Q: What does r2SCAN meta-GGA give for monoclinic TiSiO4 [C2/m, monoclinic] (uniaxial [010] strain of -1.5%)?
A: The calculated lowest direct bandgap is 3.158 eV.

Task: estimate the DFT (PBEsol) result for rhombohedral ordered Sn0.75Ge0.25Te [R3m, rhombohedral] (remark: doubtful: the gap is so narrow that the bands may be crossed or inverted).
Answer: calculated lowest direct bandgap 0.083 eV

Q: What does rev-vdW-DF2 give for orthorhombic Pb2ZrHfO6 [Pmm2, orthorhombic]?
A: The calculated lowest direct bandgap is 2.455 eV.

Q: What does HSE06@PBE give for orthorhombic Nb2O5 [Pmmn, orthorhombic] (+2.25% biaxial strain in (010), no Poisson relaxation)?
A: The calculated lowest direct bandgap is 4.956 eV.
In the lab, unstrained Nb2O5 (orthorhombic, Pbam) shows a band gap of 3.5 eV.

Q: What does PBE0 give for orthorhombic GaAlAsBi [I2_12_12_1, orthorhombic] (+1% (001) biaxial strain) (remark: doubtful: the gap is so narrow that the bands may be crossed or inverted)?
A: The calculated lowest direct bandgap is 0.123 eV.

Q: What does DFT (PBEsol) give for orthorhombic ordered Ga0.6Al0.4P [Imm2, orthorhombic]?
A: The calculated lowest direct bandgap is 1.582 eV.

Q: What does r2SCAN meta-GGA give for orthorhombic MgHf2O5 [Cmcm, orthorhombic] (uniaxial [010] strain of -0.8%)?
A: The calculated lowest direct bandgap is 5.581 eV.

Task: estimate the RPBE result for rhombohedral ZnSnO3 [R32, rhombohedral] (-2.4% (0001) biaxial strain).
Answer: calculated lowest direct bandgap 1.233 eV
Measurements on unstrained ZnSnO3 (R-3) find a band gap of 3.7 eV (powder, optical absorption).

Q: What does HSE06 hybrid DFT give for a two-dimensional crystal of MoSTe?
A: The calculated lowest direct bandgap is 1.884 eV.

Q: What does HSEsol give for hexagonal ScBi2AlO6 [P-6m2, hexagonal]?
A: The calculated lowest direct bandgap is 2.649 eV.

Q: What does r2SCAN meta-GGA give for beta-Ge3N4 [P6_3/m, hexagonal] (-1.2% (0001) biaxial strain)?
A: The calculated lowest direct bandgap is 2.739 eV.

Task: estimate the HSE06@PBE result for Ba2ZnSb2 [Ibam] (+1% biaxial strain in the (001) plane).
Answer: calculated lowest direct bandgap 0.988 eV

Task: estimate the DFT (PBEsol) result for zinc-blende CdSe (-0.75% (111) biaxial strain).
Answer: calculated lowest direct bandgap 0.467 eV
Measurements on unstrained CdSe (zincblende, F-43m) find a band gap of 1.7 eV (300 K).

Task: estimate the HSE06 hybrid DFT result for Cd2V2O7 [C2/m] (-3.6% biaxial strain in the (001) plane, other dimensions held).
Answer: calculated lowest direct bandgap 3.996 eV

Task: estimate the GW (G0W0 from PBE) result for tetragonal HfO2 [P4_2/nmc, tetragonal] (-1% (001) biaxial strain).
Answer: calculated lowest direct bandgap 6.232 eV
As measured, unstrained HfO2 (phase not stated) has a smallest direct gap of 5.9 eV.

Task: estimate the DFT (PBEsol) result for AlPS4 [I-4].
Answer: calculated lowest direct bandgap 2.450 eV

Q: What does HSE03 give for rock-salt AgBr?
A: The calculated lowest direct bandgap is 3.559 eV.
In experiments on AgBr (phase not stated), the smallest direct gap is 4.44 eV (4.2 K, exciton peak plus binding energy, optical absorption).

Q: What does GW (G0W0 from LDA) give for zinc-blende InP [F-43m, cubic]?
A: The calculated lowest direct bandgap is 1.164 eV.
In experiments on it, the band gap is 1.42 eV (Varshni fit to 0 K).

Task: estimate the GW (G0W0 from PBEsol) result for tetragonal ordered Hf0.25Zr0.75O2 [P-42m, tetragonal] (-1% (110) biaxial strain).
Answer: calculated lowest direct bandgap 5.838 eV

Q: What does HSE06 hybrid DFT give for orthorhombic HfZr2TiO8 [Cmmm, orthorhombic] (-1% (001) biaxial strain)?
A: The calculated lowest direct bandgap is 4.179 eV.

Task: estimate the DFT (PBEsol) result for ScAlO3 [C2/m] (-0.75% uniaxial strain along [100]).
Answer: calculated lowest direct bandgap 4.395 eV

Q: What does HSE06 hybrid DFT give for tetragonal WS3 [P-42_1m, tetragonal] (under 1 GPa)?
A: The calculated lowest direct bandgap is 1.533 eV.

Q: What does HSE06@PBE give for monoclinic ordered Mg0.25Zn0.75O [Cm, monoclinic] (uniaxial [001] strain of +1%)?
A: The calculated lowest direct bandgap is 3.106 eV.
Experimentally, Mg0.25Zn0.75O (alloy, P63mc) has a band gap of 3.83 eV (film, optical absorption).

Task: estimate the HSE06@PBE result for orthorhombic H [Cmmm, orthorhombic] ([010]–[100] shear strain: +1.5%).
Answer: calculated lowest direct bandgap 10.35 eV
In experiments on unstrained H2 (solid, P63/mmc), the optical gap is 11.1 eV (solid hydrogen, absorption edge, approximate).

Task: estimate the HSE06 hybrid DFT result for GeSi7 [P-43m].
Answer: calculated lowest direct bandgap 0.991 eV

Task: estimate the DFT (PBE) result for cubic CsRbZrCl6 [F-43m, cubic].
Answer: calculated lowest direct bandgap 3.687 eV

Task: estimate the DFT (PBEsol) result for CaCNSb [R3m].
Answer: calculated lowest direct bandgap 0.686 eV

Task: estimate the DFT (PBE) result for ZrSiC2 [R3m].
Answer: calculated lowest direct bandgap 1.032 eV

Q: What does PBE0@PBE give for trigonal GaAl2P3 [P3m1, trigonal] (-2.4% biaxial strain in (0001), no Poisson relaxation)?
A: The calculated lowest direct bandgap is 4.130 eV.

Q: What does HSE06@PBE give for rhombohedral LaYAl2O6 [R32, rhombohedral] (uniaxial [0001] strain of -3%)?
A: The calculated lowest direct bandgap is 6.705 eV.

Q: What does PBE+D3(BJ) give for monoclinic Hf2TiSnS8 [Cm, monoclinic] (+1.5% (100) biaxial strain)?
A: The calculated lowest direct bandgap is 0.586 eV.

Q: What does HSE06@PBE give for rhombohedral Li2TaNbO6 [R3, rhombohedral] (uniaxial [0001] strain of -1.5%)?
A: The calculated lowest direct bandgap is 5.543 eV.